Calculated properties

## kesterite Cu₂ZnSnSe₄, [100]–[001] shear strain: +4.5%
BLYP+D3 results
calculated Eg: 0.0 eV
expt.: unstrained Cu2ZnSnSe4 (tetragonal (kesterite or stannite), I-4): band gap = 0.93 eV (300 K, spectroscopic ellipsometry)

## AuZn5 (P4/mmm)
DFT-r2SCAN results
D(E) averaged from about 0.2 eV below to about 0.2 eV above EF: 0.272 states/eV per atom
relative energy vs. the Cmmm polymorph: 48.35 meV atom⁻¹

## chalcopyrite ZnSiAs₂, (110)-plane biaxial strain: -3.6%
GW (G0W0 from HSE06) results
calculated lowest direct band-gap energy E_dir: 1.359 eV
expt.: unstrained ZnSiAs2 (chalcopyrite, I-42d): smallest direct gap = 2.13 eV (298 K)

## tetragonal Hf₂Ir₂Co₂InSn (P4̄m2, #115)
WC results
net magnetization: 0.4 Bohr magnetons per atom

## triclinic C₇H₅NO₅ (P1̄, #2), biaxially strained by +1.5% in the (001) plane, cell otherwise fixed
HSE06+D3 results
calculated lowest direct band-gap energy E_dir: 3.703 eV

## cubic Ba₂IrPdO₆ (Fm3̄m, #225)
LDA+U results
D(E) averaged from about 0.2 eV below to about 0.2 eV above EF: 1.254 states/eV per atom

## orthorhombic TiMnFePt (Pmmm, #47), uniaxial strain ε = +1.2% along [001]
DFT-PBEsol results
a-axis lattice constant: 3.381 Å
lattice constant b: 3.915 Å
cell length c: 4.022 Å
mass per unit volume: 11.03 g cm⁻³
average nearest-neighbor distance: 2.587 Å
shortest bond length from Fe to its first coordination sphere: 2.587 Å

## orthorhombic ScBi₂Sb (Cmc2₁, #36)
DFT-r2SCAN results
D(E) averaged from about 0.2 eV below to about 0.2 eV above EF: 0.500 states/eV per atom
shear modulus (VRH average): 21.68 GPa
E_VRH: 57.04 GPa
Hill-averaged Poisson ratio: 0.316
longitudinal sound speed in the polycrystalline material: 3.031 km/s
polycrystalline shear wave velocity: 1.574 km/s

## trigonal ordered Ga₀.₅Al₁.₅NP (P3m1, #156), (112̄0)-plane biaxial strain: +0.75%
OFR2 results
cell volume per atom: 15 Å³/atom

## monoclinic CrV₃P₄ (Pm, #6), biaxially strained by +2% in the (001) plane, cell otherwise fixed
HSEsol results
calculated Eg: 0.0 eV

## hexagonal MgMoN₂ (P6₃/mmc, #194)
CHGNet 0.3.0+D3(BJ) (machine-learned potential) results
cell volume per atom: 10 Å³/atom
expt.: volume = 9.68 Å³/atom (298 K, diffraction)

## tetragonal Sn₃FeNi₁₂ (P4/mmm, #123)
DFT-PBEsol results
D(E) averaged from about 0.4 eV below to about 0.4 eV above EF: 0.806 states/eV per atom
spin polarisation near the Fermi level: -15.99 %
highest spin moment of any atom: 2.883 μ_B

## hexagonal GaS, P = 4 GPa
r2SCAN+D3(BJ) results
cell volume per atom: 20 Å³/atom
expt.: GaS (P63/mmc) at ambient pressure: volume = 21.57 Å³/atom (diffraction)

## trigonal CoAuCu₄Sn₆ (P3̄m1, #164)
SG4 results
calculated Eg: 0.0 eV

## tetragonal CsPbI₃
DFT (LDA) results
remark: doubtful: it includes the strain energy of another functional's geometry
relative energy vs. the Pnma polymorph: 46.37 meV atom⁻¹

## hexagonal CsTaBr₃ (P6₃/mmc, #194)
PET-MAD-S 1.6 (machine-learned potential) results
cell volume per atom: 31 Å³/atom

## trigonal Zr₂PdMn₃Al₂ (P3m1, #156)
SOGGA results
net magnetization: 0.9 Bohr magnetons per atom

## rhombohedral C₄Cl₃CoO₄Pb (R3, #146)
rVV10 results
B0: 11 GPa

## rhombohedral ordered Mg₀.₅Zn₀.₅S₀.₅Se₀.₅ (R3m, #160), (101̄0)-plane biaxial strain: -1%
HSE06@PBE results
calculated Eg: 3.0 eV

## tetragonal MgHg₂Be₂Se₅ (I4̄m2, #119)
PET-OMAD-S (machine-learned potential) results
E_form: -0.6 eV/atom

## hexagonal RbPbBi (P6₃mc, #186)
DFT-PBEsol results
wavenumber of the lowest-lying optical phonon at the Brillouin zone centre (negative if imaginary): 23.00 cm⁻¹

## tetragonal Ba₂CuO₂F₂ (I4/mmm, #139), P = 2 GPa
TM results
D(E) averaged from about 0.2 eV below to about 0.2 eV above EF: 0.106 states/eV per atom

## PdPt3Si4 (P-1), -1.5% uniaxial strain along [100]
DFT-PBEsol results
D(E) averaged from about 0.4 eV below to about 0.4 eV above EF: 0.247 states/eV per atom
E_strain: 2.210 meV atom⁻¹
uniaxial tensile stress (negative in compression): -3.103 GPa

## hexagonal Ta₂WN₃ (P6̄, #174), lattice parameters set to Ta₂NbN₃ values
DFT-PBEsol results
D(E) averaged from about 0.2 eV below to about 0.2 eV above EF: 0.378 states/eV per atom